crystal, symmetry, case, method, remark, result, measured
rhombohedral ordered In0.5Ga0.5N, "R3m, no. 160", at a pressure of 8 GPa, r²SCAN, -, volume per atom 12.9 Å³ per atom, -
orthorhombic Ga2AlB2N5, "Imm2, no. 44", at a pressure of 2 GPa, optB88-vdW, -, volume per atom 9.0 Å³ per atom, -
TiNi2, Fd-3m, +1.6% uniaxial strain along [001], r²SCAN, -, calculated density 7.434 g/cm3; mean NN distance 2.474 Å; minimum first-shell distance around Ni 2.338 Å; longest Ni bond length in the first coordination shell 2.363 Å; mean lateral strain ε_lat -0.489 %, -
AgMn2InTe4, I-42m, -, PBEsol+U, -, largest local spin magnetic moment μ_spin 4.548 Bohr magnetons, -
orthorhombic Hf3ZrC2N2, "Cmmm, no. 65", -, GGA-PBEsol, -, theoretical Eg 0.00 eV, -
tetragonal ordered AgIn0.5Ga0.5, "P4/mmm, no. 123", lattice fixed to that of Mg2InGa, r2SCAN+rVV10, doubtful, ⟨vF⟩ 10.69 10⁵ m/s, -
tetragonal Hf2TaMo3, "P4mm, no. 99", -, PET-OMat-S (machine-learned potential), -, volume per atom 17.9 Å³ per atom, -
NbPd2Al, P4/mmm, -, MACE-MPA-0 (machine-learned potential), without LO-TO splitting, highest optical phonon frequency at Γ 295 cm⁻¹, -
trigonal ordered KSe0.75S0.25, "P3m1, no. 156", -, r2SCAN+D3(BJ), -, hole effective mass mh* harmonically averaged over directions 0.953 m_0; highest phonon frequency at q = 0 for the cell used in the calculation 359.5 cm⁻¹; excess enthalpy over a mechanical mixture of P63/mmc KS and P63/mmc KSe 4.914 meV/atom, -
monoclinic Mg3Ge2CN6, "C2/m, no. 12", -, GGA-PBEsol, -, hole effective mass mh* harmonically averaged over directions 0.957 m_0; highest phonon frequency at q = 0 for the cell used in the calculation 1997 cm⁻¹, -
tetragonal LaRu2GeP, "I4mm, no. 107", -, PET-OMat-S (machine-learned potential), -, Voigt–Reuss–Hill shear modulus 73.66 GPa; polycrystalline Young's modulus (Hill) 183.0 GPa; elastic stiffness c11 242.6 GPa; elastic stiffness c12 104.5 GPa; elastic stiffness c13 69.52 GPa; elastic stiffness c33 143.8 GPa, -
hexagonal CsAgS, "P63/mmc, no. 194", -, r²SCAN, -, effective mass of electrons 0.15 m_0, -
In4GaN5, R3m, -, HSE06, -, theoretical Eg 0.71 eV, "Ga0.2In0.8N (alloy, P63mc): band gap = 0.98 eV (film, 10 K, photoluminescence)"
monoclinic TiAl6, "C2/m, no. 12", -, HSE06, -, E_form -0.11 eV atom⁻¹, -
YZrLi2, Fm-3m, on the lattice of YZrZn2, r²SCAN, -, mean NN distance 2.979 Å; mean Li-site bond distance (CN = 8) 2.979 Å, -
tetragonal ordered Cu2Te0.5Se2.5, "I4/m, no. 87", -, r²SCAN, -, theoretical Eg 0.00 eV, -
Ag2HgGeS2Te2, C2, -3% uniaxial strain along [010], GGA-PBEsol, without LO-TO splitting, highest optical phonon frequency at Γ 348 cm⁻¹, -
orthorhombic AuGaSSe, "I212121, no. 24", -, HSE06, -, theoretical Eg 0.77 eV, -
CuBS2, I-42d, -0.5% uniaxial strain along [110], HSE06, -, theoretical lowest direct band-gap energy E_dir 2.808 eV, "CuBS2 (I-42d): optical gap = 3.61 eV (at an unstated temperature, by diffuse reflectance, on a powder)"
trigonal InGaAlAs3, "P3m1, no. 156", -, TASK, -, hole effective mass mh* harmonically averaged over directions 0.191 m_0, -
cubic W3Ru, "Pm-3n, no. 223", -, r²SCAN, -, density of states N(E) averaged over approximately EF ± 0.2 eV 0.992 states/eV per atom, -
rhombohedral Nb3Ta2Mo2, "R-3m, no. 166", -, PET-OMAD-S (machine-learned potential), -, elastic stiffness c44 59.05 GPa; Poisson's ratio (Voigt–Reuss–Hill average) 0.380; longitudinal sound speed in the polycrystalline material 4.594 km s⁻¹; aggregate shear-wave velocity VS 2.022 km s⁻¹; Debye characteristic temperature from elastic data 265.1 K, -
tetragonal Ni2AgZn, "P4/mmm, no. 123", at a pressure of 6 GPa, HSE06, -, volume per atom 12.4 Å³ per atom, -
tetragonal RuCu8, "I4/mmm, no. 139", at a pressure of 6 GPa, PET-MAD-S 1.6 (machine-learned potential), without LO-TO splitting, highest optical phonon frequency at Γ 248 cm⁻¹, -
tetragonal Al2TeSe4, "I4/m, no. 87", "uniaxially strained by -3% along [110], zero transverse strain", SOGGA, -, strain energy 4.031 meV/atom; stress along the uniaxial loading direction (positive for tension) -1.812 GPa, -
tetragonal Na2MgCdAs2, "P-4m2, no. 115", -, PET-OMAD-S (machine-learned potential), -, E_form -0.50 eV atom⁻¹, -
tetragonal YTaAs, "I4/mmm, no. 139", biaxially strained by +2.25% in the (001) plane, r²SCAN, -, minimum optical phonon frequency ω_min at the Γ point (imaginary modes negative) 116.2 cm⁻¹, -
RbKSe, F-43m, -, PET-OMat-S (machine-learned potential), -, bulk modulus 14 GPa, -
orthorhombic ordered Sn0.125Ge0.625Si0.25, "Cmm2, no. 35", biaxially strained by +4.5% in the (001) plane, r²SCAN, -, unit cell dimension a 8.455 Å; b-axis length 8.475 Å; cell length c 5.536 Å; calculated density 4.504 g/cm3; mean NN distance 2.504 Å; minimum first-shell distance around Ge 2.477 Å, -
RuRh2Al4, Cmmm, -, LDA, -, density of states N(E) averaged over approximately EF ± 0.2 eV 0.389 states/eV per atom, -
cubic ScAgCuAl, "F-43m, no. 216", -, GGA-PBEsol, -, electrical resistivity at 300 K 17.0 micro-ohm cm, -
Zn4Cd2Te5Se, Cm, -, Stillinger-Weber (force field), -, aggregate shear-wave velocity VS 1.982 km s⁻¹; Debye characteristic temperature from elastic data 214.7 K, -